Simulation summary

formula, space group, system, theory, result, experiment
orthorhombic MnCd2PN4, "Fmm2, orthorhombic", -, r²SCAN, volume 12.5 Å³ per atom, -
rhombohedral SnIn2AgAu2, "R3m, rhombohedral", "(0001) biaxial strain, ε = -2.4%", PBEsol, computed band gap 0.00 eV, -
cubic TaSTe, "F-43m, cubic", -, PET-OMat-S (machine-learned potential), energy of formation -0.68 eV per atom, -
orthorhombic ZnCu2GeS4, "Ama2, orthorhombic", -, HSE06, volume 18.9 Å³ per atom, -
cubic LiRh7, "Fm-3m, cubic", -, r²SCAN, density 11.23 g/cm³; mean distance to the nearest neighbour 2.669 Å; lattice constant a 7.549 Å; mean distance from the Li site to its 12 nearest neighbours 2.669 Å, -
rhombohedral Cd3PbS3Se, "R3m, rhombohedral", -, M06-SX, computed smallest direct gap 1.901 eV, -
tetragonal GaRuMn2, "P4/mmm, tetragonal", at 2 gigapascals, SCAN, net moment 0.00 μB per atom, "GaRuMn2 (C1b, F-43m): saturation moment per atom 0.1 μB (cubic film)"
triclinic Sc2Cu2Se2TeS, "P1, triclinic", with the lattice vectors of Cu2Al2Se2TeS, r²SCAN0, computed band gap 2.47 eV, -
rhombohedral Fe2AsI, "R3m, rhombohedral", -, MACE-MPA-0 (machine-learned potential), lowest optical phonon at the zone centre (negative if imaginary) 67.24 cm⁻¹, -
tetragonal Bi2O2Se, "I4/mmm, tetragonal", -, LAK, mean electron mass 0.20 electron masses, electron mass 0.37 m_e (along c)
cubic NbScSr2O6, "Fm-3m, cubic", -, PBEsol, computed smallest direct gap 2.771 eV, -
Sn2N3O10, Cm, -, r²SCAN, volume 13.7 Å³ per atom, -